First-principles data

- H3B7O9 [C2]: DFT (PBE) volume 27.3 Å³/atom
- ClLi [P6_3/mmc], non-spin-polarized: DFT (r2SCAN) formation energy -2.01 eV/atom [lab value: ClLi (Fm-3m): formation enthalpy = -408.5 kJ/mol, or -2.117 eV/atom (compiled standard enthalpy)]